Computed values

Crystal  Symmetry  Case  Functional  Remark  Result  experiment
Gd2Rh2Pb  Immm  -  r²SCAN+rVV10  the magnetic order is undecided  magnetic moment 2.84 μB per atom  -
ZrF4  I4/mmm  -  r²SCAN+rVV10  -  density 4.22 g/cm³; energy above competing phases 139 meV/atom; cohesive energy 5.83 eV/atom  ZrF4 (C2/c): cohesive energy 5.85 eV per atom (heats of formation); ZrF4 (monoclinic, C2/c): density 4.6 g/cm³ (single crystal)
LiAg7Cr8Zr8S32  Fmm2  -  r2SCAN  -  volume 20.5 Å³ per atom  -
(100) Ba4In2Te2S5 surface  P4/mbm  -  r2SCAN  -  surface energy 0.46 J/m²  -
ε-Bi2O3  Pccn  interstitial phosphorus (P_{i})  r²SCAN, against HSE06's band edges  -  defect's donor level, below the conduction-band bottom 0.40 eV; defect's acceptor level, above the valence-band top 2.88 eV; defect's deepest level, from the nearer band edge 0.97 eV  -
bcc Cr  -  -  r2SCAN  -  density 6.64 g/cm³; energy above competing phases 0 meV/atom; cohesive energy 3.47 eV/atom; states at Fermi level 0.10 per eV per atom  density 7200 kg/m³, or 7.2 g/cm³ (at STP), cohesive energy 397 kJ/mol (atomization energy)
La5Pb3  P63/mcm  -  LDA  -  density 8.38 g/cm³; energy above competing phases 31 meV/atom; states at Fermi level 1.55 per eV per atom  -
AlHF2  C2/c  -  r²SCAN+rVV10  -  volume 9.9 Å³ per atom  -
BiCd2O2(AsO4)  Cmc21  -  r²SCAN+rVV10  -  electrons' distance to the next band at their edge 1.73 eV; holes' least distance to the next band, among the states near their edge 0.27 eV; hole mass in the lightest direction 4.65 mₑ; distance from the holes' edge to the other spin's 0.00 eV; holes' distance to the next band at their edge 0.29 eV  -
Nb4AlC3  P63/mmc  (10-10) surface  r2SCAN  -  surface energy 2.11 J/m²  -
(3-2-12) Sr7ZrSi6O21 surface  R-3  -  r2SCAN  may be polar  surface energy 1.55 J/m²  -
Y3InN  Cmcm  neutral nitrogen-site vacancy (V_{N})  r2SCAN  -  change of the net moment by a vacancy 0.41 μB  -
Ca3Pt2Bi3  Cmcm  -  r²SCAN+rVV10  -  volume 25.8 Å³ per atom  -
VNi4Ge  C2/m  -  r2SCAN  the magnetic order is undecided  largest atomic moment 0.29 μB; magnetisation 0.00 T; size of the spin polarisation at Fermi level 0.00 %; lead of parallel spins over the best other order -4 meV per magnetic atom  -
(11-2) BaPd2Bi2 surface  P21/m  -  r2SCAN  -  surface energy 0.64 J/m²  -
LiCuIn2Te4  I-4  -  r²SCAN+rVV10  -  calculated least direct gap 1.05 eV  -
Sr2OsH6  Fm-3m  -  an estimate of Ce³⁺'s light (PBEsol ΔSCF and a learned potential's force constants, scaled to measurement)  -  estimated energy of Ce³⁺'s 5d-4f emission 3.02 eV  -
φ-Mn3Al10  -  -  r2SCAN  -  formation energy -0.21 eV per atom  -
Sr24CrW7O48  P-1  -  r²SCANh  -  density 6.21 g/cm³; energy above competing phases 20 meV/atom  -
GeS2  C2/c  -  r²SCAN+rVV10  -  calculated band gap 2.09 eV  GeS2 (phase not stated): band gap 3.4 eV
La2W3O12  C2/c  -  HSE06 (on a learned potential's structures, which DFT didn't relax again where its forces were small, with any size correction from that potential's own relaxations, and in HSE06's lattice)  -  migration barrier for interstitial Cu along the easiest path, by HSE06 1.938 eV  -
(110) KPaO3 surface  Pm-3m  -  r2SCAN  -  surface energy 1.05 J/m²  -
V3GaC  Cmcm  -  r2SCAN  -  formation energy -0.49 eV per atom  -
Bi4SiSe7  P-3m1  selenium antisite on the silicon site (Se_{Si})  a hydrogen-like model (on r²SCAN+rVV10's band mass)  a hydrogen-like estimate  defect's donor level by DD-RSH-CAM, below the conduction-band bottom 0.00 eV; defect's deepest level by DD-RSH-CAM, from the nearer band edge 0.00 eV  -
Sc5In  Cmmm  -  r2SCAN  -  largest atomic moment 0.45 μB; magnetisation 0.00 T; size of the spin polarisation at Fermi level 0.00 %; lead of parallel spins over the best other order -9 meV per magnetic atom  -
YIr2Si2  I4/mmm  (105) surface  r2SCAN  -  work function 4.02 eV  -
Th3AsN3  R3m  carbon replacing nitrogen (C_{N})  the study of a defect (r²SCAN+rVV10, against HSE06's band edges)  -  defect's formation energy in mid-gap, under the growth that favours it 0.35 eV  -
BaGdCuO2(BO3)  P4bm  -  r2SCAN  the magnetic order is undecided  magnetic moment 0.00 μB per atom  -
AlCl3  C2/m  -  DD-RSH-CAM  -  calculated excess of the least direct gap over the band gap by DD-RSH-CAM 0.06 eV  -
Sr3AgSn2  Pnma  -  r2SCAN  -  density 4.89 g/cm³; energy above competing phases 37 meV/atom; cohesive energy 3.09 eV/atom; states at Fermi level 0.76 per eV per atom  -
(110) Ag4In3 surface  I4/mmm  -  r2SCAN  -  work function 4.26 eV  -
(021) Hf2Ni3Si4 surface  Cmce  spin polarization neglected  r2SCAN  -  work function 4.70 eV  -